| Compound | Space group | Case | Theory | Remark | Result | expt. |
|---|---|---|---|---|---|---|
| Au2Pd | C2/m, #12 | - | DFT-r2SCAN | - | ΔHf -0.10 eV/atom | - |
| ZnCu2GeTeS3 | Cm, #8 | - | strained cells' levels (r2SCAN, without spin-orbit coupling) | - | deformation potential Ξ of the conduction band 5.6 eV | - |
| Sc3Se3S | I4132 | (100) surface | DFT-r2SCAN | - | surface energy 0.50 J/m² | - |
| Y3P2Se | C2/m | - | DFT-r2SCAN | - | modulus of rigidity 61 GPa; E-modulus 149 GPa | - |
| HfAgRbSe3 | Cmcm, #63 | - | r2SCAN+rVV10 | - | bulk modulus B0 38 GPa | - |
| layered perovskite TiSr2O4 | - | - | r2SCAN+rVV10 | - | V/N 13.5 A^3/atom | volume 13.58 Å³/atom (diffraction) |
| In4Te3 | Pnnm | (101) surface | r2SCAN+rVV10 | - | surface energy 0.43 J/m² | - |
| Zn4Co | I4/m, #87 | - | DFT-r2SCAN | - | ΔHf -0.03 eV/atom | - |
| Ba2SrO3 | Immm | - | DFT-HSE06 | - | calculated band gap 3.51 eV | - |
| Ta3ZrN4 | Pm-3m, #221 | - | r2SCAN, for the best-conducting or the mean polarisation | - | energy of the lowest-lying plasmon mode for the most conducting or the mean polarization 4.17 eV | - |
| C14Cl2F8 | P21/c, #14 | - | DFT-HSE06 | - | calculated smallest direct gap 2.33 eV | - |
| Cs2SiH6 | Fm-3m | - | DFT-r2SCAN | - | r2SCAN electronic dielectric constant 2.94 | - |
| scheelite-type WSrO4 | - | - | DFT-HSE06 | - | calculated smallest direct gap 6.18 eV; crystallographic density Dx 6.27 g/cc; ΔE vs. competing phases -134 meV/atom | density 6.35 g/cm³ (scheelite, calculated from X-ray cell) |
| Ba3In2O6 | I4/mmm | (001) surface | r2SCAN+rVV10 | - | ionization potential 4.44 eV | - |
| InPr3O | Pm-3m, #221 | - | r2SCAN+rVV10 | 4f moments left out | net spin moment 0.00 μB per atom | - |
| ZnNa2Se2 | Ibam, #72 | - | perturbation theory (r2SCAN) | - | high-frequency dielectric constant ε∞ used in the AMSET calculation 4.6 | - |
| Ga2Co5Fe | P4/mmm, #123 | - | DFT-r2SCAN | - | site magnetic moment (max.) 3.05 μ_B; μ_0M_s 1.37 T; abs((N_↑ − N_↓)/(N_↑ + N_↓)) at EF 9 %; ferromagnetic stabilization energy relative to the lowest competing magnetic order 96 meV per magnetic atom | - |
| ZnMg2SeS2 | Cmc21, #36 | - | DFT-HSE06 | - | calculated band gap 3.81 eV | - |
| Ti4BaSe8 | R-3m, #166 | - | r2SCAN+rVV10 | - | crystallographic density Dx 4.54 g/cc; ΔE vs. competing phases 22 meV/atom; E_coh per atom 4.84 eV/atom; N(EF) 0.55 per eV per atom | - |
| rhombohedral BiFeO3 | R3c | gap: G0W0, wavelength: 193, thickness: 500 | r2SCAN with independent particles and G0W0's gap, at long wavelengths | - | static refractive index in the independent-particle approximation 2.57; independent-particle birefringence Δn in the long-wavelength limit 0.123 | size of the birefringence 0.34 (at 550 nm, optically negative, 297 K, retardation measured on an oblique cut); BiFeO3 (rhombohedral perovskite, R3c): refractive index 2.6 (at 445 nm, 298 K, approximate peak value, sol-gel film on Si, trace Bi2Fe4O9, spectroscopic ellipsometry) |
| V4Ti2O9 | P-3c1, #165 | temperature: 300, grain: 50, mass of: Ti, mass: 150.0 | Boltzmann equation in r2SCAN+U, with Ti's mass set to 150 | without scattering by spins | b-axis κL at room temperature (r2SCAN+U, phonon BTE, one element's mass altered) 11.69 W/m·K; c-axis lattice thermal conductivity at room temperature from the Boltzmann transport equation in r2SCAN+U with the atomic mass of one element modified 11.50 W/m·K; average lattice thermal conductivity for a grain size of 50 nm at room temperature (BTE, r2SCAN+U, atomic mass of one element changed) 4.04 W/m·K | - |
| GaInAg2O4 | P-3m1, #164 | - | TASK | - | calculated offset of the lowest direct gap above the band gap from the TASK meta-GGA 0.85 eV | - |
| Sn2InTe3 | P-3m1, #164 | - | DFT-PBEsol | - | modulus of rigidity 19 GPa; E-modulus 49 GPa | - |
| AuSmAs2 | Pnma, #62 | - | anisotropic Eliashberg theory in r2SCAN | - | Tc (anisotropic Eliashberg, r2SCAN) 0.4 K | - |
| SbAsTe3(100) | C2/m, #12 | - | r2SCAN+rVV10 | - | ionization potential 5.02 eV | - |
| SrO2 | Pnma | - | r2SCAN+rVV10 | - | V/N 14.8 A^3/atom | SrO2 (I4/mmm): volume 13.76 Å³/atom (diffraction) |
| GaInZnTe4 | I-4, #82 | - | r2SCAN+rVV10 | - | V/N 31.6 A^3/atom | - |
| ZnScGaO4 | R3m | - | DFT-r2SCAN | - | highest principal lattice thermal conductivity (LTC) at room temperature from an r2SCAN phonon BTE calculation 16.94 W/m·K | - |
| Mg2BaO3 | Immm, #71 | - | MPB, on r2SCAN with the gap of HSE06 | - | shortest anomalous-dispersion wavelength λ_min of a waveguide 632 nm | - |
| Ti4ZnN3 | P63/mmc, #194 | - | DFT-r2SCAN | - | ΔHf -1.55 eV/atom | - |
| AuSrO2 | C2/m, #12 | - | DFT-r2SCAN | - | V/N 15.8 A^3/atom | - |
| Sr3Fe2MoO9 | C2/m | - | DFT-r2SCAN | - | calculated band gap 0.78 eV | - |